[r²SCAN+rVV10] Cd2ZnS3 (space group Cc, No. 9): volume = 22.9 Å³ per atom
[r²SCAN] Zr36N2F (space group P-3m1, No. 164), ISPIN = 1: volume = 22.1 Å³ per atom
[r²SCAN] Bi2GeO5 (space group C2/m, No. 12): volume = 14.1 Å³ per atom [experiment: Bi2GeO5 (Cmc21): volume = 14.46 Å³/atom (diffraction)]
[r²SCAN] Sc12Ni5Pb (space group Immm, No. 71): volume = 19.8 Å³ per atom
[r²SCAN] Li7Pb2 (space group P-3m1, No. 164): volume = 18.5 Å³ per atom [experiment: volume = 18.66 Å³/atom (diffraction)]
[r²SCAN] tetragonal Nb5Ge3: volume = 16.7 Å³ per atom
[r²SCAN+rVV10] MnPSe3 (space group R-3): volume = 23.4 Å³ per atom
[r²SCAN+rVV10] In27SbP26 (space group F-43m, No. 216): volume = 25.8 Å³ per atom
[r²SCAN] Li8CrO6 (space group P6_3cm, No. 185): volume = 9.2 Å³ per atom
[GGA-PBEsol] CoV2Se4 (space group C2/m, No. 12): volume = 16.0 Å³ per atom
[r²SCAN] Zr27Ti26C54P (space group P-1, No. 2), ISPIN = 1: volume = 11.6 Å³ per atom
[r²SCAN] YZr2Sn (space group Cmcm): volume = 24.3 Å³ per atom
[r²SCAN] Cu16Fe8GeSi7Se32 (space group C2, No. 5): volume = 21.1 Å³ per atom
[r²SCAN+U] Fe2GeO5 (space group P-1, No. 2): volume = 11.1 Å³ per atom
[r²SCAN+rVV10] ZrPtAl (space group P-62m): volume = 17.6 Å³ per atom
[r²SCAN] FeZn7 (space group Pm-3): volume = 14.3 Å³ per atom
[r²SCANh] BiSc7In24S48 (space group R3): volume = 22.1 Å³ per atom
[r²SCAN] Ti (space group Im-3m), no spin: volume = 17.2 Å³ per atom [experiment: Ti (Im-3m): volume = 17.68 Å³/atom (298 K, diffraction)]
[r²SCAN] CsAs2Te4 (space group P1, No. 1): volume = 40.0 Å³ per atom
[r²SCAN] Ta2GaAl (space group P63/mmc), no spin: volume = 17.9 Å³ per atom
[r²SCAN] Hf6RuPb2 (space group P-62m, No. 189): volume = 21.7 Å³ per atom
[r²SCAN+D4] ZrTa2Se6 (space group P-31m, No. 162): volume = 23.5 Å³ per atom
[r²SCAN] KGdSiS4 (space group P21/m): volume = 24.9 Å³ per atom
[r²SCAN+U] Sr16Ni15FeO48 (space group Cm, No. 8): volume = 12.1 Å³ per atom
[GGA-PBEsol] TaGe2 (space group P6_222, No. 180): volume = 15.8 Å³ per atom [experiment: volume = 15.79 Å³/atom (diffraction)]
[r²SCAN] Rh3CuAl2 (space group P-3m1, No. 164): volume = 13.0 Å³ per atom
[r²SCAN+U+rVV10] Pb5Ti5O14 (space group P1): volume = 13.1 Å³ per atom
[r²SCAN] Ta18AlGe11 (space group C2): volume = 16.5 Å³ per atom
[GGA-PBEsol] Zr5Sn3C (space group P63/mcm): volume = 19.6 Å³ per atom [experiment: volume = 19.82 Å³/atom (diffraction)]
[r²SCAN+rVV10] CoNbTe2 (space group P21/c): volume = 22.8 Å³ per atom [experiment: volume = 22.37 Å³/atom (298 K, diffraction)]
[r²SCAN+rVV10] GeSb2Te4 (space group R3m, No. 160): volume = 31.1 Å³ per atom
[r²SCAN] Ag4Ge (space group I4/m, No. 87): volume = 17.3 Å³ per atom